First-principles data

crystal & space group & system & experiment & functional & remark & result \\
\hline
ZrTiO$_{4}$ (zirconium titanate) & No. 119 & -2.4% [110] uniaxial strain & - & rigid-ion Morse (force field) & - & strain-induced change in total energy 4.568 meV per atom; uniaxial stress (tension positive) -4.668 GPa \\
Ag$_{2}$MgSe$_{4}$Si & No. 82 & - & - & PBEsol & doubtful & reciprocal of the direction-averaged inverse hole effective mass 0.980 m_0 \\
theta-Al2O3 & C2/m & +1% uniaxial strain along [010] & unstrained Al2O3 (corundum, R-3c): highest zone-centre phonon = 751 cm⁻¹ (ceramic, Raman backscattering) & PET-OMAD-S (machine-learned potential) & without LO-TO splitting & ω$_{max}$(Γ) 807 cm⁻¹ \\
LaPt2B & P6222 & +4.5% biaxial strain in the (0001) plane, other dimensions held & - & PET-OMAD-S (machine-learned potential) & - & strain-induced change in total energy 62.13 meV per atom; mean in-plane normal stress in the tension-positive convention 11.18 GPa \\
Re2S3Se & P3m1 & - & - & r2SCAN & doubtful: it includes the strain energy of another functional's geometry & enthalpy of formation -0.25 eV/atom \\
LuNbO$_{4}$ (lutetium niobate) & No. 65 & - & - & LDA & - & calculated lowest direct band-gap energy E$_{dir}$ 2.245 eV \\
C$_{2}$SiTi & No. 156 & - & - & PW91 & - & calculated lowest direct band-gap energy E$_{dir}$ 1.131 eV \\
AuInMn$_{3}$O$_{8}$ & No. 8 & - & - & PBEsol & - & magnetization M 0.69 μ_B/atom \\
CuZr & Cm & +1.5% biaxial strain in the (001) plane & - & PBE & - & DOS near E$_{F}$ (about ±0.2 eV) 1.043 states/eV per atom; strain-induced change in total energy 2.649 meV per atom; mean in-plane normal stress in the tension-positive convention 1.867 GPa \\
MgO$_{5}$Zn$_{4}$ & No. 156 & P3m1 chemical order, 10% hetero-pairs & Mg0.2Zn0.8O (wurtzite, P63mc): band gap = 3.58 eV (film, 300 K, UV-Vis transmittance and reflectance) & HSE06@PBE & - & calculated E$_{g}$ 2.72 eV \\
NiWO$_{4}$ (nickel tungstate) & No. 13 & ε$_{biax}$ = +1.5% in the (001) plane & - & mBJ & - & magnetization M 0.33 μ_B/atom \\
zinc-blende AlAs & F-43m & +4.5% shear strain between [110] and [001] & unstrained AlAs (F-43m): band gap = 2.16 eV & GW (G0W0@PBE) & - & calculated E$_{g}$ 1.81 eV \\
Ba$_{3}$HfO$_{9}$Zr$_{2}$ & No. 65 & fixed Pb$_{3}$HfZr$_{2}$O$_{9}$ cell & - & PBE & - & calculated lowest direct band-gap energy E$_{dir}$ 3.509 eV \\
MgO$_{8}$Zn$_{7}$ & No. 12 & ε$_{biax}$ = -0.5% in the (001) plane & - & PBEsol & - & average volume per atom 9.7 Å^3/atom \\
HgP$_{4}$Pb$_{3}$V & No. 215 & under 6 GPa pressure & - & SCAN & doubtful & DOS near E$_{F}$ (about ±0.2 eV) 0.448 states/eV per atom \\
MgO$_{7}$Zn$_{6}$ & No. 44 & ε$_{biax}$ = +2% in the (001) plane & - & PBE & - & average volume per atom 12.5 Å^3/atom \\
MgO$_{8}$W$_{2}$Zn & No. 3 & - & - & RPBE & doubtful: it includes the strain energy of another functional's geometry & enthalpy of formation -2.04 eV/atom \\
rock-salt magnesium sulfide & No. 225 & ε$_{biax}$ = +2% in the (001) plane & - & WC & - & calculated lowest direct band-gap energy E$_{dir}$ 3.442 eV \\
LiTlCrF6 & P-3 & - & - & r2SCAN & - & highest spin moment of any atom 2.800 μ_B \\
Hg2ZnS3 & I-4m2 & - & - & PBEsol & without LO-TO splitting & ω$_{max}$(Γ) 289 cm⁻¹ \\
Cu$_{5}$S$_{2}$Se$_{2}$Te & No. 160 & - & - & RPBE & - & average volume per atom 21.9 Å^3/atom \\
wurtzite InP & P63mc & +2% uniaxial strain along [0001], other dimensions held & - & GFN1-xTB (tight binding) & - & strain-induced change in total energy 3.964 meV per atom; uniaxial stress (tension positive) 2.391 GPa \\
scandium aluminate perovskite & No. 62 & -3% [001] uniaxial strain & - & PBEsol & doubtful: the differences between the cells may be largely numerical noise or rounding & CBM effective mass 2.55 m_0 \\
Ba$_{2}$O$_{6}$SnTi & No. 123 & ε$_{biax}$ = +1.5% in the (110) plane & - & SevenNet-0 (machine-learned potential) & - & average volume per atom 14.2 Å^3/atom \\